Calculated properties

PbSn4MgSe6 in P2/m | PET-OMat-S (machine-learned potential) | shear modulus (Hill average) 23.64 GPa | Young's modulus (Hill average) 60.86 GPa | Poisson's ratio (Hill average) 0.287 | longitudinal speed of sound in a polycrystal 3.630 km/s | transverse speed of sound in a polycrystal 1.984 km/s | elastic Debye temperature 219.1 K
trigonal Sn$_3$VSe$_3$Te$_5$ in P3m1 | r²SCAN+rVV10 | energy of formation -0.15 eV/atom
rhombohedral GdScP$_2$ in R$\bar{3}$m | HSE | net moment 1.75 μB/atom
hcp Kr, at a pressure of 1.5 GPa | PBE0 | computed smallest direct gap 9.473 eV; vs measured: Kr (solid, Fm-3m) at ambient pressure: band gap 11.62 eV (4.2 K, exciton absorption series limit)
rhombohedral ZnO in R3m, -3% equibiaxial strain in (10$\bar{1}$0), other strain components zero | GGA-PBEsol | hole mass (harmonic mean over directions) 0.423 m_e | energy relative to the unstrained cell 23.30 meV/atom | mean in-plane stress, positive in tension -10.74 GPa; vs measured: unstrained ZnO (P63mc): hole mass 0.59 m_e (overall value)
tetragonal Ti$_4$RuCo$_4$Ni in P4/mmm, +1.5% isotropic strain within the (001) plane | r²SCAN | density of states within about 0.2 eV of the Fermi level 0.873 states/eV per atom | energy relative to the unstrained cell 6.485 meV/atom | mean in-plane stress, positive in tension 6.012 GPa
monoclinic Co$_3$NiAl$_2$ in Cm, +1.6% equibiaxial strain in (100), other strain components zero | r²SCAN | net moment 0.85 μB/atom
orthorhombic AlBiSe in Pnma | mBEEF (remark: doubtful: it includes the strain energy of another functional's geometry) | energy of formation -0.49 eV/atom
monoclinic Gd$_6$GeTe$_3$Se$_2$ in C2/m | GGA-PBEsol (remark: not the ground state) | bulk modulus 66 GPa
Li2PbGeS3Se in Cmc21, Cm order with 39% unlike pairs | rSCAN (remark: doubtful: it includes the strain energy of another functional's geometry) | energy relative to the Cm order with 50% unlike pairs 1.191 meV/atom
trigonal Cd$_4$S$_2$SeTe in P3m1 | GGA-PBEsol | bulk modulus 53 GPa
trigonal Nb$_2$Pt$_3$ in P3m1, at a pressure of 12 GPa | GGA-PBEsol | computed band gap 0.00 eV
monoclinic TaMo$_2$W$_3$Al$_2$ in C2, -1.5% isotropic strain within the (001) plane | GGA-PBEsol | volume 15.1 Å³/atom
tetragonal LaEuNi$_2$O$_6$ in P4/mmm | GGA-PBEsol | spin polarisation near the Fermi level 75.19 % | largest spin moment on one atom 6.178 μB
Au2CdZn in I4/mmm | SCAN (remark: doubtful: it includes the strain energy of another functional's geometry) | energy of formation -0.21 eV/atom
orthorhombic Sr$_4$TiGeO$_8$ in Cmmm | LAK (remark: doubtful) | mean electron mass 1.86 m_e
monoclinic SnSiO$_3$ in P2/c | r²SCAN | lowest optical phonon at the zone centre (negative if imaginary) 34.11 cm⁻¹
trigonal ZrSnPt$_3$Se$_{10}$ in P3m1, -0.8% isotropic strain within the (0001) plane | vdW-DF-C09 | density of states within about 0.4 eV of the Fermi level 0.167 states/eV per atom
Ga6P4SbAs in C222 | r²SCAN | density 4.659 g/cm³ | mean distance to the nearest neighbour 2.403 Å | lattice constant a 5.600 Å | lattice constant b 16.80 Å | lattice constant c 5.599 Å | mean distance from the Ga site to its 4 nearest neighbours 2.427 Å
monoclinic Cs$_2$RbTl$_3$I$_6$ in C2/m | r²SCAN | computed band gap 3.47 eV
kesterite Cu$_2$CdGeSe$_4$ | GGA-PBEsol | computed band gap 0.00 eV; vs measured: Cu2CdGeSe4 (I-42m): band gap 1.29 eV (300 K)
cubic AuRh$_7$ in Fm$\bar{3}$m, ε_[110] = -2.4%, uniaxial | r²SCAN+rVV10 | volume 13.9 Å³/atom
hexagonal ScNi$_5$ in P6/mmm, under +2.25% shear between [1$\bar{1}$00] and [11$\bar{2}$0] | GGA-PBEsol | mean distance to the nearest neighbour 2.396 Å | shortest distance from Ni to its first shell of neighbours 2.315 Å | longest distance from Ni to its first shell of neighbours 2.380 Å
tetragonal SmNiSi in I4$_1$md | GGA-PBEsol | volume 18.5 Å³/atom
orthorhombic Co$_3$Ga in Cmcm, at the lattice parameters of Co$_3$Si | HSE (remark: doubtful: it relaxed to a cell whose proportions differ from the given one's by over 8%) | density of states within about 0.2 eV of the Fermi level 0.245 states/eV per atom | spin polarisation near the Fermi level 5.85 % | largest spin moment on one atom 2.041 μB
orthorhombic BaCu$_2$O$_3$ in Cmmm, +0.5% isotropic strain within the (001) plane | SevenNet-0 (machine-learned potential) | volume 15.5 Å³/atom
trigonal AgScSe$_2$ in P3m1 | HSE | computed smallest direct gap 2.574 eV | hole mass (harmonic mean over directions) 0.339 m_e
FeCo3 in I4/mmm | SevenNet-l3i5 (machine-learned potential) | energy of formation -0.05 eV/atom
cubic Co$_3$GaC in Pm$\bar{3}$m | AM05 | lowest optical phonon at the zone centre (negative if imaginary) 169.5 cm⁻¹
tetragonal HfMn$_2$As$_2$ in I4/mmm | GGA-PBEsol | volume 14.6 Å³/atom
hexagonal Sc$_3$RuIr$_2$Ga$_3$ in P$\bar{6}$2m | MS-PBEl (remark: doubtful) | density of states within about 0.2 eV of the Fermi level 0.749 states/eV per atom
Zr2PtNiSi4 in Pm | PET-OMat-S (machine-learned potential) (remark: without LO-TO splitting) | top optical phonon 363 cm-1